Simulation summary

At the TPSS level, AgSbV2O6 (R3) shows a theoretical VBM–CBM gap of 0.00 eV.
In the lab, Co2MnGe (Fm-3m) shows an ordered moment of 3.25 μB (for Mn, XMCD). At the DFT (PBEsol) level, Co2MnGe (Fm-3m) shows a DOS near EF (about ±0.2 eV) of 0.313 states/eV per atom, an average band velocity magnitude at EF of 5.140 10⁵ m/s, a spin polarization near the Fermi level of 96.85 % and a largest single-site spin moment (m_max) of 2.993 μ_B.
Experiment gives WO3 (P21/c) a band gap of 2.6 eV (n-type). At the GW (G0W0@PBE) level, ReO3-type WO₃ (biaxial ε∥ = -0.8%, (110) plane) shows a theoretical VBM–CBM gap of 1.15 eV.
According to SevenNet-l3i5 (machine-learned potential), SbGa2AlN4 (P-42m) has a lowest q = 0 optical phonon frequency ν_opt (minus sign if imaginary) of 126.0 cm^-1.
According to rSCAN, WTi₃Si₂Ge₂ (Pm) (remark: doubtful: the average over energy may be far from the value at the Fermi level itself, and can even change the other way) has a DOS near EF (about ±0.2 eV) of 0.485 states/eV per atom.
In experiments on unstrained CaCH2O3Cl (C2/m), the volume is 11.88 Å³/atom (diffraction). According to DFT (r2SCAN), novgorodovaite (CaCH₂O₃Cl) (biaxial ε∥ = +2%, (001) plane) has an atomic volume of 12.0 Å3/atom.
According to DFT (PBEsol), oP10-FeB₄ (biaxial ε∥ = -1.5%, (010) plane) has a DOS near EF (about ±0.2 eV) of 0.314 states/eV per atom, a strain energy of 5.660 meV/atom and a ⟨σ∥⟩ (tension positive) of -8.662 GPa.
At the SevenNet-0 (machine-learned potential) level, Co₂NiPt (I4/mmm) shows a Voigt–Reuss–Hill shear modulus of 53.11 GPa, a Young's modulus (Voigt–Reuss–Hill average) of 146.4 GPa, an elastic stiffness c11 of 233.6 GPa, an elastic stiffness c12 of 186.9 GPa, an elastic stiffness c13 of 176.0 GPa and an elastic stiffness c33 of 263.2 GPa.
According to SevenNet-0 (machine-learned potential), K₂TiTeO₆ (Amm2) has a lowest q = 0 optical phonon frequency ν_opt (minus sign if imaginary) of 128.7 cm^-1.
At the DFT (PBE) level, PdCuAl₂ (P-3m1) (fixed AuCuAl₂ cell) shows a lowest q = 0 optical phonon frequency ν_opt (minus sign if imaginary) of 121.9 cm^-1.
According to DFT (r2SCAN), GaAl₅N₄As₂ (P3m1) (biaxial ε∥ = -1.5%, (0001) plane) has a DOS near EF (about ±0.4 eV) of 0.119 states/eV per atom.
According to DFT (LDA), pyrite-type PdSb₂ has a lowest q = 0 optical phonon frequency ν_opt (minus sign if imaginary) of 64.25 cm^-1.
At the DFT (PBE) level, monoclinic AlNbO4 (C2/m) (+1% uniaxial strain along [100]) shows a strain energy of 0.736 meV/atom and a uniaxial normal stress (compression negative) of 2.035 GPa.
At the optB86b-vdW level, lonsdaleite Ge (under biaxial strain of +3.6% in the (10-10) plane, other dimensions fixed) (remark: doubtful: it includes the strain energy of another functional's geometry) shows a strain energy of 16.12 meV/atom.
At the DFT (LDA) level, HgPbSSe (P3m1) shows a theoretical VBM–CBM gap of 0.18 eV.
According to MACE-MPA-0 (machine-learned potential), ZrNbSiN (R3m) has a Voigt–Reuss–Hill shear modulus of 46.20 GPa, a Young's modulus (Voigt–Reuss–Hill average) of 123.2 GPa, an elastic stiffness c11 of 225.5 GPa, an elastic stiffness c12 of 110.2 GPa, an elastic stiffness c13 of 102.8 GPa and an elastic stiffness c33 of 115.5 GPa.
According to DFT (PBE), TaNb₂C₃ (Immm) has a ΔEf of -0.63 eV atom⁻¹.
According to PET-MAD-S 1.6 (machine-learned potential), Tl₂TeCl₆ (Fm-3m) (uniaxially strained by +2% along [001], zero transverse strain) (remark: without LO-TO splitting) has a highest Γ-point phonon frequency of 300 cm^-1.
At the DFT (LDA) level, ordered Ta₀.₅Nb₀.₅Se₄ (P422) shows a DOS near EF (about ±0.2 eV) of 0.259 states/eV per atom.
According to PET-OMAD-S (machine-learned potential), VPt2Si3 (Pmc21) has a lowest q = 0 optical phonon frequency ν_opt (minus sign if imaginary) of 59.91 cm^-1.
In the lab, SiC (P63mc) shows a volume of 10.34 Å³/atom (diffraction). According to DFT (PBE), 2H-SiC (P63mc) (started as wurtzite) has an atomic volume of 10.6 Å3/atom.
According to MACE-MPA-0+D3(BJ) (machine-learned potential), TiSnS3Se (P3m1) has a Voigt–Reuss–Hill shear modulus of 21.45 GPa, a Young's modulus (Voigt–Reuss–Hill average) of 53.16 GPa, an elastic stiffness c11 of 121.9 GPa, an elastic stiffness c12 of 35.29 GPa, an elastic stiffness c13 of 7.41 GPa and an elastic stiffness c33 of 32.58 GPa.
According to SCAN, ordered Hf₀.₅Zr₀.₅O₂ (P-4m2) (uniaxially strained by +3% along [110], zero transverse strain) (remark: doubtful) has a directional harmonic mean hole mass ⟨1/mh*⟩⁻¹ of 1.450 m_e.
At the DFT (PBEsol) level, rutile CrO2 (P42/mnm) shows a DOS near EF (about ±0.2 eV) of 0.255 states/eV per atom, a spin polarization near the Fermi level of 99.99 % and a largest single-site spin moment (m_max) of 2.064 μ_B.